Within PET-OMat-S (machine-learned potential), CdGeAsSb (Cc, #9) (+2% (100) biaxial strain) is found to have a strain-induced change in total energy of 6.749 meV/atom and a direction-averaged in-plane stress σip (positive for tension) of 1.758 GPa. silyl bromide (Cmc21, #36) (pressure: 2 GPa) was studied in HSE06+D3, where its theoretical bandgap energy equals 5.80 eV. NiIrMnV (Pmmm, #47) (uniaxial strain ε = +2% along [100]) was studied in r2SCAN+rVV10 (remark: doubtful), where its electronic DOS in a window of about ±0.2 eV centered on the Fermi energy equals 0.772 states/eV per atom, its average Fermi velocity equals 3.235 10⁵ m/s, its near-EF spin polarization equals -37.03 %, its max. atomic spin moment ms equals 3.387 μB, its strain-induced change in total energy equals 2.630 meV/atom and its uniaxial tensile stress (negative in compression) equals 3.326 GPa. Within PBEsol, AlRuTi6C4 (P-6m2, #187) is found to have an atomic volume of 12.0 Å3/atom. LaGdCo6B4 (P6/mmm) was studied in MACE-MPA-0 (machine-learned potential), where its ΔEf equals -0.41 eV atom⁻¹. Within PBEsol, MoCrTa4Ti4 (P-1, #2) is found to have a longitudinal wave velocity of the polycrystalline aggregate of 4.744 km s⁻¹, a transverse elastic wave velocity in the polycrystal of 2.261 km s⁻¹ and a Debye temperature from elastic wave velocities of 299.2 K. Within MACE-MPA-0 (machine-learned potential), IrLiK2H6 (P-3m1, #164) is found to have a ΔEf of -0.49 eV atom⁻¹. AuLuOS (Cmme, #67) was studied in SevenNet-0 (machine-learned potential), where its atomic volume equals 17.1 Å3/atom. CrAu2O2 (P-3m1, #164) (-0.5% (0001) biaxial strain) was studied in HISS (remark: doubtful: the k-mesh, or the interpolation on it, may be too coarse), where its net magnetization equals 0.60 μB per atom. Within SG4, Cs2SeF2Cl4 (I4/mmm, #139) (remark: doubtful: it includes the strain energy of another functional's geometry) is found to have a ΔEf of -1.52 eV atom⁻¹. HfSc2Zn (P4/mmm, #123) was studied in r2SCAN, where its basal-plane ρλ equals 12.22 10⁻¹⁶ Ω m² and its ρλ along the c-axis equals 40.97 10⁻¹⁶ Ω m². Within r2SCAN, GaPt5 (Cmmm, #65) is found to have a lowest optical-branch frequency at the BZ center (negative for an imaginary mode) of 82.65 cm-1. Within r2SCAN+SOC, Ga2IrSc (Cmcm, #63) (pressure: 1.5 GPa) is found to have an electronic DOS in a window of about ±0.2 eV centered on the Fermi energy of 0.530 states/eV per atom. ordered HfTa0.5Nb0.5C2 (I4/mmm, #139) was studied in PET-OMat-S (machine-learned potential), where its elastic stiffness coefficient c44 equals 163.0 GPa, its Poisson's ratio (Voigt–Reuss–Hill average) equals 0.214, its longitudinal wave velocity of the polycrystalline aggregate equals 6.570 km s⁻¹, its transverse elastic wave velocity in the polycrystal equals 3.963 km s⁻¹ and its Debye temperature from elastic wave velocities equals 572.0 K. Zn2AuZr (P4/mmm, #123) was studied in PBEsol, where its directionally averaged resistivity–mean free path product equals 8.539 10⁻¹⁶ Ω m², its basal-plane ρλ equals 7.047 10⁻¹⁶ Ω m², its ρλ along the c-axis equals 14.81 10⁻¹⁶ Ω m², its Poisson's ratio (Voigt–Reuss–Hill average) equals 0.350, its longitudinal wave velocity of the polycrystalline aggregate equals 4.155 km s⁻¹ and its transverse elastic wave velocity in the polycrystal equals 1.997 km s⁻¹. ordered HgSe0.4Te0.6 (R3m, #160) (uniaxial strain ε = -0.75% along [1-100]) was studied in HSE06, where its theoretical bandgap energy equals 0.00 eV. Within LDA, HfZr2TiN2 (Amm2) is found to have an electronic DOS in a window of about ±0.2 eV centered on the Fermi energy of 0.523 states/eV per atom. Within r2SCAN, calcium telluride (P63/mmc, #194) (uniaxial strain ε = +1% along [1-100]) is found to have a unit-cell parameter a of 4.490 Å, a unit-cell parameter c of 7.636 Å, a density of 4.205 g/cm3, a mean NN distance of 3.209 Å, a shortest Te–neighbor distance in the first coordination shell of 3.209 Å and a longest Te–neighbour distance in the first coordination sphere of 3.219 Å. Experiment gives unstrained CaTe (B1, Fm-3m) a density of 4.33 g/cm³. Within r2SCAN+rVV10, PbZrO3 (Imma) is found to have an atomic volume of 14.0 Å3/atom. Experimentally, PbZrO3 (Pbam) has a volume of 14.27 Å³/atom (100 K, diffraction). ordered KLiSe0.5Te0.5 (P4mm, #99) (+2.4% [110] uniaxial strain, lateral dimensions fixed) was studied in r2SCAN (remark: without LO-TO splitting), where its highest optical phonon frequency at Γ equals 342 cm-1. Al4P2AsSb (R3m) was studied in PET-OMat-S (machine-learned potential), where its polycrystalline shear modulus in the Voigt-Reuss-Hill approximation equals 35.15 GPa, its Young's modulus E in the Hill approximation equals 89.55 GPa, its elastic stiffness coefficient c11 equals 115.3 GPa, its elastic stiffness coefficient c12 equals 39.12 GPa, its elastic stiffness coefficient c13 equals 37.57 GPa and its elastic stiffness coefficient c33 equals 135.9 GPa. FePb (Cmmm) was studied in PBEsol, where its net magnetization equals 1.11 μB per atom. SiS2 (Pnnm) was studied in HISS, where its theoretical bandgap energy equals 2.08 eV. Li3Ti2Hf (P4/mmm, #123) was studied in PBEsol, where its atomic volume equals 16.2 Å3/atom. copper(III) fluoride (P6322, #182) (-1% (10-10) biaxial strain) was studied in PET-MAD-S 1.6 (machine-learned potential), where its lowest optical-branch frequency at the BZ center (negative for an imaginary mode) equals 166.1 cm-1. dihafnium sulfide (P63/mmc, #194) (under biaxial strain of +2.4% in the (10-10) plane, other dimensions fixed) was studied in PBEsol (remark: without LO-TO splitting), where its highest optical phonon frequency at Γ equals 292 cm-1. ordered AuTlI1.5Br2.5 (P1, #1) was studied in rVV10, where its bulk elastic modulus equals 17 GPa. Within HSE06, Sc2Te2Se (Cc) (+3% shear strain between [010] and [001]) is found to have a mean NN distance of 2.772 Å, a shortest Sc–neighbor distance in the first coordination shell of 2.691 Å and a longest Sc–neighbour distance in the first coordination sphere of 3.086 Å. Zr2SSeTe2 (P3m1) (-1% uniaxial strain along [11-20]) was studied in r2SCAN+D3(BJ) (remark: without LO-TO splitting), where its highest optical phonon frequency at Γ equals 293 cm-1. Within HSE06, IrYP2 (I-4m2, #119) (lattice parameters set to YNiP2 values) is found to have an electronic DOS in a window of about ±0.2 eV centered on the Fermi energy of 0.371 states/eV per atom and an average Fermi velocity of 5.592 10⁵ m/s. Pt2TiS3Se3 (Cm, #8) (-1.5% (001) biaxial strain) was studied in rVV10, where its lowest optical-branch frequency at the BZ center (negative for an imaginary mode) equals -47.40 cm-1. Within rVV10, HgP2 (P63/mmc, #194) (pressure: 8 GPa) (remark: without LO-TO splitting) is found to have a highest optical phonon frequency at Γ of 499 cm-1.